At the hybrid DFT (HSE06) level, CsLu2O3(OH) (space group I4mm) shows a theoretical band-gap energy of 4.18 eV.
According to DFT (r2SCAN), MgNi5P3 (space group Cmcm) has a mass density of 5.98 g cm⁻³, a crystal binding energy relative to isolated atoms of 4.43 eV per atom and a density of states at the Fermi energy of 0.41 per eV per atom.
At the DFT (r2SCAN) level, YAl3C3 (space group R3m) shows a modulus of rigidity of 131 GPa and a Young's modulus of 310 GPa.
According to G0W0 with the Bethe-Salpeter equation (from r2SCAN), RbScO2 (space group R-3m) has a G0W0-BSE energy of the first direct exciton of 5.56 eV and a theoretical excitonic binding energy entering the optical bandgap of 0.62 eV.
At the DFT (r2SCAN) level, Fe2TaGa (space group Fm-3m) shows an average volume per atom of 13.3 Å³ per atom.
At the r2SCAN+U level, CrSiO4 (space group I41md) shows a magnetic moment per atom of 0.33 Bohr magnetons per atom.
According to PBE0, palladium(II) fluoride (PdF2) (space group I4_1/amd) has a theoretical minimum direct band gap of 4.45 eV and a mass density of 5.16 g cm⁻³. As measured, PdF2 (tetragonal, P42/mnm) has a density of 5.8 g/cm³.
At the PBE, unrelaxed level, Mn2CrCl6 (space group Pnnm) shows an average altermagnetic spin splitting (PBE) of 0.054 eV, a max. AM spin splitting (DFT-PBE) of 0.28 eV and a maximum site-resolved magnetic moment calculated with PBE of 4.27 Bohr magnetons.
At the DFT (r2SCAN) level, Cs2SnSe3 (space group C2/m) shows a magnetic moment per atom of 0.00 Bohr magnetons per atom.
According to r2SCAN+rVV10, cesium platinide (Cs2Pt) (space group Pnma) has a modulus of rigidity of 7 GPa and a Young's modulus of 19 GPa.
At the r2SCAN+rVV10 level, Ru3As4Te2 (space group Pnnm) shows an average volume per atom of 18.7 Å³ per atom.
At the DFT (r2SCAN) level, AlP2O5N (space group Fmm2) shows a magnetic moment per atom of 0.00 Bohr magnetons per atom.
According to DFT (PBE), LaPt2CuGe (space group P4/nmm) has an average volume per atom of 19.3 Å³ per atom.
According to DFT (r2SCAN), Fe4Co5Ge3 (space group P3m1) has an average volume per atom of 11.5 Å³ per atom.
At the r2SCAN+U level, triclinic bismuth nickelate shows a magnetic moment per atom of 0.00 Bohr magnetons per atom.
According to r2SCAN+rVV10, BaTe2 (space group I4/mcm) has a mass density of 5.63 g cm⁻³, an energy relative to competing phases of -5 meV atom⁻¹ and a crystal binding energy relative to isolated atoms of 3.84 eV per atom.
At the hybrid DFT (HSE06) level, Ag3HgF3 (space group R3m) shows an E_form of -1.01 eV per atom.
At the diffusion Monte Carlo on cohesion (with LDA's fixed nodes, against r2SCAN+rVV10) level, MgBeC (space group P4/nmm) shows a diffusion Monte Carlo correction to the cohesive energy of -0.35 eV per atom.
At the DFT (r2SCAN) level, La4RhGe2 (space group I-42d) shows a mass density of 6.69 g cm⁻³, an energy relative to competing phases of 56 meV atom⁻¹, a crystal binding energy relative to isolated atoms of 4.97 eV per atom and a density of states at the Fermi energy of 0.45 per eV per atom.
According to DFT (r2SCAN), Th2Ni7 (space group R-3m) (remark: the magnetic order is undecided) has a largest atomic magnetic moment of 0.28 Bohr magnetons, a volume magnetization μ_0M of 0.06 T, a magnitude of the spin polarisation of the Fermi-level density of states of 42 % and an energy by which FM order is favored over the best competing order of 0.0 meV per magnetic atom.
At the DFT (r2SCAN) level, Hf2Ta2O9 (space group P-1) shows an average volume per atom of 10.2 Å³ per atom.
At the DFT (PBE) level, Cs2HgTe2 (space group I4/mmm) shows an average volume per atom of 59.1 Å³ per atom.
According to DFT (r2SCAN), LiAlSiO4 (space group I-4) has an average volume per atom of 11.5 Å³ per atom. Experimentally, LiAlSiO4 (Pna21) has a volume of 11.54 Å³/atom (diffraction).
According to DFT (PBE), Zr2GaN (space group P6_3/mmc) has an incompressibility of 145 GPa.
According to DFT (PBE), Nowotny–Juza lithium zinc phosphide has a mass density of 3.61 g cm⁻³ and a crystal binding energy relative to isolated atoms of 2.64 eV per atom.
At the DFT (r2SCAN) level, lithium cuprate (Li2CuO2) (space group C2/m) shows an E_form of -1.51 eV per atom. In the lab, Li2CuO2 (Immm) shows a formation enthalpy of -780.6 kJ/mol, or -1.618 eV/atom (powder, 298 K, HCl solution calorimetry at room temperature).
At the DFT (r2SCAN) level, RbNaTiO3 (space group Cmcm) shows a magnetic moment per atom of 0.00 Bohr magnetons per atom.
At the r2SCAN+U level, HgCoF5 (space group C2/c) shows an average volume per atom of 14.1 Å³ per atom.
At the DFT (r2SCAN) level, HfTaFe4 (space group P6_3mc) shows a largest atomic magnetic moment of 2.56 Bohr magnetons, a volume magnetization μ_0M of 1.08 T, a magnitude of the spin polarisation of the Fermi-level density of states of 10 % and an energy by which FM order is favored over the best competing order of 92 meV per magnetic atom.
At the G₀W₀@r2SCAN level, elpasolite Rb2NaAlF6 shows a minimum direct G0W0 band gap (r2SCAN starting point) of 12.18 eV and a difference between the direct and fundamental band gaps (G0W0 from r2SCAN) of 0.00 eV.
At the hybrid DFT (HSE06) level, KGe3AsS5 (space group P1) shows a theoretical band-gap energy of 2.31 eV.
At the r2SCAN+U level, Mn2F5 (space group Cmmm) (remark: the magnetic order is undecided) shows a magnetic moment per atom of 0.00 Bohr magnetons per atom.